First-principles data

crystal & symmetry & case & functional & remark & result & experimental value \\
\hline
monoclinic WTa3S7Se & Cm, monoclinic & I_S center (site 6 of 7), 1 in 21 & BEEF-vdW & - & electronic density of states near the Fermi level (within about 0.4 eV) 0.504 states/eV per atom & - \\
rhombohedral InTi2S & R-3m, rhombohedral & Br_S center, 14.3% Br & MS0 & - & electronic density of states near the Fermi level (within about 0.4 eV) 0.823 states/eV per atom & - \\
Pt5Ag6 & Cm & - & r²SCAN+SOC & - & electronic density of states near the Fermi level (within about 0.4 eV) 0.514 states/eV per atom & - \\
monoclinic Ni2Co2Si3Ge5 & Cm, monoclinic & - & DFT (r2SCAN) & - & electronic density of states near the Fermi level (within about 0.4 eV) 0.263 states/eV per atom & - \\
Ta3Ru & Pm-3n & Pd substituting for Ru, 1 in 8 & vdW-DF3-opt2 & - & electronic density of states near the Fermi level (within about 0.4 eV) 0.641 states/eV per atom & - \\
Nb3Au2 & I4/mmm & Ir substituting for Au, 25% Ir & DFT-PBEsol & - & electronic density of states near the Fermi level (within about 0.4 eV) 0.748 states/eV per atom & - \\
monoclinic Ni5IrCoMn2 & Cm, monoclinic & - & DFT-PBEsol & - & electronic density of states near the Fermi level (within about 0.4 eV) 1.447 states/eV per atom; spin polarization around the Fermi energy 3.27 %; maximum local spin moment 2.713 μB; mixing energy relative to Mn2Co2Ni5 and Mn2Ir2Ni5 in the C2/m structure 7.692 meV/atom & - \\
rhombohedral Cu4AgCo2 & R3m, rhombohedral & Au_Co center (site 1 of 2), 25% Au & DFT (r2SCAN) & - & electronic density of states near the Fermi level (within about 0.4 eV) 0.456 states/eV per atom; spin polarization around the Fermi energy -40.60 %; net spin magnetization integrated over the cell 5.604 μB; maximum local spin moment 1.960 μB & - \\
Ba2NiOsO6 & Fm-3m & Y substituting for Ba, 1 in 8 & hybrid DFT (HSE06) & doubtful: the cells may be in different spin or electronic states, so their differences needn't come from the stated change & electronic density of states near the Fermi level (within about 0.4 eV) 0.095 states/eV per atom & - \\
Pt2Al & I4/mmm & - & rMS-RPBEl & - & electronic density of states near the Fermi level (within about 0.4 eV) 0.360 states/eV per atom & - \\
tetragonal SnCuPd2 & P4/mmm, tetragonal & Cu_Sn[0] center, 32-atom cell & r²SCAN+D3(BJ) & - & electronic density of states near the Fermi level (within about 0.4 eV) 0.376 states/eV per atom & - \\
tetragonal Al9Cu2Ir & P4/mmm, tetragonal & Sn_Al center (site 4 of 4), 1 in 36 & DFT (r2SCAN) & - & electronic density of states near the Fermi level (within about 0.4 eV) 0.323 states/eV per atom & - \\
trigonal Mo2WTaN4 & P-3m1, trigonal & - & hybrid DFT (HSE06) & - & electronic density of states near the Fermi level (within about 0.4 eV) 0.300 states/eV per atom & - \\
orthorhombic W2NbTiN4 & Amm2, orthorhombic & F_N center (next to 2 Nb, 1 Ti and 3 W), 1 in 12 & DFT (r2SCAN) & - & electronic density of states near the Fermi level (within about 0.4 eV) 0.258 states/eV per atom & - \\
cubic PdCo3N & Pm-3m, cubic & - & DFT (r2SCAN) & - & electronic density of states near the Fermi level (within about 0.4 eV) 0.623 states/eV per atom; spin polarization around the Fermi energy -76.22 %; maximum local spin moment 1.794 μB & PdCo3N (Pm-3m): ordered moment 1.2 μB (film, for Co, magnetometry) \\
ScTiIr & P31m & neutral Ir vacancy (9-fold site), 27-atom cell & TPSS & - & electronic density of states near the Fermi level (within about 0.4 eV) 1.123 states/eV per atom & - \\
cubic Ir7Ru & Fm-3m, cubic & Pt_Ir center (next to 12 Ir), 1 in 28 & hybrid DFT (HSE06) & - & electronic density of states near the Fermi level (within about 0.4 eV) 0.722 states/eV per atom & - \\
orthorhombic V2CaSr2O7 & Amm2, orthorhombic & - & DFT-PBEsol & - & electronic density of states near the Fermi level (within about 0.4 eV) 0.293 states/eV per atom & - \\
NbW4S10 & Cm & - & rev-vdW-DF2 & - & electronic density of states near the Fermi level (within about 0.4 eV) 0.244 states/eV per atom & - \\
cubic Cr4ZrHf & F-43m, cubic & Zr_Hf[0] center, 24-atom cell & hybrid DFT (HSE06) & - & electronic density of states near the Fermi level (within about 0.4 eV) 0.515 states/eV per atom & - \\
orthorhombic RuMo2V3 & Cmmm, orthorhombic & - & DFT (r2SCAN) & - & electronic density of states near the Fermi level (within about 0.4 eV) 0.573 states/eV per atom & - \\
tetragonal BiHfSc & P4/nmm, tetragonal & - & hybrid DFT (HSE06) & - & electronic density of states near the Fermi level (within about 0.4 eV) 0.582 states/eV per atom & - \\
Ta10W & C2/m & - & hybrid DFT (HSE06) & - & electronic density of states near the Fermi level (within about 0.4 eV) 0.983 states/eV per atom & - \\
tetragonal Pt9YMg2 & P4/mmm, tetragonal & - & hybrid DFT (HSE06) & - & electronic density of states near the Fermi level (within about 0.4 eV) 0.613 states/eV per atom & - \\